According to non-SCC DFTB (tight binding), low cristobalite (SiO₂) (uniaxial strain ε = -1.2% along [100]) has a mean atomic volume of 13.3 A^3/atom. Experimentally, unstrained SiO2 (P41212) has a volume of 14.40 Å³/atom (338 K, diffraction).
According to GGA-PBE, LiNbO3-type TaLiO₃ (under biaxial strain of +2.4% in the (0001) plane, other dimensions fixed) has an electron effective mass of 1.02 m0.
According to GGA-PBEsol, TiZrN₂ in P-6m2, hexagonal ((0001) biaxial strain, ε = +0.75%) has a calculated VBM–CBM gap of 0.00 eV.
At the PET-MAD-S 1.6 (machine-learned potential) level, Pt₃TiSi₃Ge in Pm, monoclinic (uniaxial strain ε = +1% along [010]) shows a mean atomic volume of 15.6 A^3/atom.
According to GGA-PBEsol, a 2D sheet of CdSnSe₂ (+1.5% uniaxial strain along the shortest lattice vector) (remark: doubtful) has an electron affinity (EA) of 4.15 eV.
According to MACE-MPA-0 (machine-learned potential), Zr₂SnBaO₆ in Pmm2, orthorhombic has a Voigt–Reuss–Hill shear modulus of 60.62 GPa, an isotropic Young's modulus in the Voigt–Reuss–Hill (VRH) scheme of 157.7 GPa, a Poisson's ratio (Voigt–Reuss–Hill average) of 0.301, a longitudinal sound speed in the polycrystalline material of 6.072 km s⁻¹, a polycrystalline transverse sound velocity of 3.240 km s⁻¹ and a θ_D^el of 433.4 K.
According to GGA-PBE, Cd₂K₃Cl₇ in I4/mmm, tetragonal ((100) biaxial strain, ε = -2.25%) has a lattice parameter c of 25.38 angstrom, a calculated density of 2.792 g cm⁻³, a mean distance to the closest neighbouring atom of 2.741 angstrom, a shortest center-to-vertex distance in the Cd coordination polyhedron of 2.532 angstrom, a maximum distance from Cd to its first-shell neighbors of 2.685 angstrom and an out-of-plane strain normal to (100) of 1.496 %.
According to DFT-LDA, face-centered cubic Mg (remark: doubtful) has a mean Fermi velocity ⟨v_F⟩ of 11.58 10⁵ m/s.
According to r²SCAN, WTa₄N₅ in P-6m2, hexagonal (uniaxial strain ε = +2% along [0001]) has a density of states within about 0.2 eV of the Fermi energy of 0.239 states/eV per atom, a strain energy of 8.969 meV atom⁻¹ and an applied uniaxial stress (σ > 0 for tension) of 13.28 GPa.
At the rigid-ion Morse (force field) level, CaZnO2 in P3m1 (-2% biaxial strain in the (0001) plane) shows a mean atomic volume of 11.0 A^3/atom.
At the GGA-PBE level, MnP-type NiSi in Pnma shows a ΔE_f of -0.50 eV/atom. In experiments on NiSi (Pnma), the formation enthalpy is -20.6 kcal/mol (298 K).
According to rev-vdW-DF2, TaWSe₄ in P-6m2, hexagonal has a mean atomic volume of 21.3 A^3/atom.
At the PBE+D3(BJ) level, In₈Te₃Se₃S₂ in P3m1, trigonal (uniaxial strain ε = +1.2% along [1-100]) shows an average strain perpendicular to the loading direction of -0.312 %.
At the MACE-MPA-0 (machine-learned potential) level, In₄P₂AsSb in P-4m2, tetragonal ((001) biaxial strain, ε = +0.75%) shows a mean atomic volume of 29.7 A^3/atom.
According to GGA-PBEsol, Al₄Cu in I4/mmm, tetragonal has a density of states within about 0.2 eV of the Fermi energy of 0.338 states/eV per atom, a free-carrier plasma energy averaged over all directions of 9.360 eV, a Drude plasma frequency for light polarized in the basal plane of 9.822 eV, a c-axis unscreened plasma energy of 8.360 eV, a mean ρ_0 × λ over crystal directions of 7.005 10⁻¹⁶ Ω m² and an in-plane ρλ product of 6.531 10⁻¹⁶ Ω m².
According to GGA-PBE, ZrPbO₃ in Amm2, orthorhombic ((001) biaxial strain, ε = -3%) has a lattice parameter along the a axis of 4.040 angstrom, a unit cell dimension b of 5.748 angstrom, a lattice parameter c of 6.260 angstrom, a calculated density of 7.912 g cm⁻³, a mean distance to the closest neighbouring atom of 2.095 angstrom and a shortest center-to-vertex distance in the Zr coordination polyhedron of 2.010 angstrom. When ZrPbO3 (Amm2) is measured, a = 4.134, b = 5.89, c = 5.897 Å (diffraction, on the paper's own axes). When unstrained ZrPbO3 (Pbam) is measured, the density is 8.3 g/cm³.